Ge₂SSe [Pmc2₁] | HSE06@PBE | computed electronic band gap 1.35 eV [measured: Ge2SSe (alloy, Pnma): band gap = 1.38 eV (polarised absorption and photoreflectance)]
(100) CaZnGa₃ surface [I4mm], 8.3 Å thin film | OFR2 (remark: doubtful: it includes the strain energy of another functional's geometry) | E_surf 0.95 J/m²
SrNi₂Ga₂, (001) slab, ≈9-Å-thick layer, indices in the ordered crystal's lattice basis | SG4 | electronic DOS in a window of about ±0.2 eV centered on the Fermi energy 0.658 states/eV per atom
RhPO5 [C2/c], neutral O vacancy (site 1 of 3), 28-atom cell | DFT-r2SCAN | average outward displacement of the defect's nearest neighbors 0.177 Å | maximum atomic displacement in the host lattice 0.183 Å
CrZn₄, (110) slab, roughly 13 Å in thickness, corresponding to a {210} face of the cubic parent | DFT-PBEsol | lattice parameter a 3.914 Å | b-axis length 8.416 Å | mean NN distance 2.586 Å | thickness excluding van der Waals radii 11.35 Å
NiCuAl3, (11-20) film, about 8 Å thick, with Co for the outermost Al | DFT-r2SCAN | magnetization M 0.34 μB per atom
In₂GaAl₃P₆ [C2], neutral V_P (next to 2 Al and 2 In), simulation box of 36 atoms | SOGGA (remark: doubtful: the moment doesn't fit the electron count, so bands are partly filled on this k-mesh) | total spin magnetic moment of the cell 0.831 μB | largest atomic spin magnetic moment 0.053 μB
(001) strontium orthosilicate surface [Fddd], 12.9 Å thin film | HISS | computed electronic band gap 5.73 eV
NbV₂ [Fd-3m], neutral Hᵢ, Nb-rich limit, 24-atom supercell | DFT-r2SCAN | defect formation energy -0.77 eV
PbMn2Br6 [C2/m], sheet, 2 layers | HSE06+D3(BJ) | largest atomic spin magnetic moment 4.664 μB
tetragonal SrTiO3 [I4/mcm], K substituting for Sr, 1 in 8 | DFT-r2SCAN (remark: doubtful: the moment doesn't fit the electron count, so bands are partly filled on this k-mesh) | total spin magnetic moment of the cell 0.572 μB | largest atomic spin magnetic moment 0.036 μB
Co₄Pt₅Cu [P4/mmm] | PBEsol+DMFT | maximum dynamically screened moment of a d shell in the paramagnetic state 1.482 μB | largest instantaneous d-shell magnetic moment 1.878 μB
CuPbF₆ [P-1], Au_Cu, sublattice concentration 1/4 | DFT-r2SCAN (remark: doubtful: the run may have ended in a false, metastable or unconverged electronic or spin state) | total spin magnetic moment of the cell 2 μB
Sc2PdAg [P4/mmm], (110) surface, 14.1 Å film | DFT-PBEsol | E_surf 1.26 J/m²
(110) YZrZn₂ surface [P4/mmm], 4.8 Å thin film | r²SCAN+SOC | E_surf 1.46 J/m²
Zn₂Sn₂PBi₃ [C2] | WC (remark: doubtful: it includes the strain energy of another functional's geometry) | formation enthalpy 0.05 eV atom⁻¹
Hf₁₀Pd₅Pt [Cm], far configuration | DFT-r2SCAN | electronic DOS in a window of about ±0.4 eV centered on the Fermi energy 0.702 states/eV per atom | pair interaction energy E_int (negative values indicate attraction) 0.009 eV
Ru₂B₃ [P6₃/mmc], Ga_B (6-fold site), sublattice concentration 1/24 | optB86b-vdW (remark: doubtful: it includes the strain energy of another functional's geometry) | substitution energy 2.08 eV
ZrAg2In [Fm-3m] | PET-OMAD-S (machine-learned potential) | GH 26.71 GPa | Young's modulus E in the Hill approximation 74.03 GPa | elastic modulus C11 117.4 GPa | elastic modulus C12 103.2 GPa | elastic modulus C44 59.30 GPa | ν_VRH 0.386
VMo4Si10 [I4/mmm] | DFT-r2SCAN | lattice parameter a 3.185 Å | c 39.06 Å
Fe13Si2 [C2/m] | DFT-PBEsol | lattice parameter a 11.75 Å | b-axis length 3.911 Å | c 7.268 Å | density ρ 8.075 g/cm^3 | mean NN distance 2.392 Å | lattice angle β of the conventional cell 105.6 °
SrCaGaSi [Amm2], Ta_Ca, sublattice concentration 1/7 | DFT (LDA) (remark: doubtful: it includes the strain energy of another functional's geometry) | substitution energy 2.91 eV
ZrInSn2 [P4/mmm], (110) surface, 8.2 Å film | mBEEF (remark: doubtful: it includes the strain energy of another functional's geometry) | E_surf 0.67 J/m²
Ca2MnI6 [R-3], sheet, 2 layers | r²SCAN+rVV10 | magnetization M 0.56 μB per atom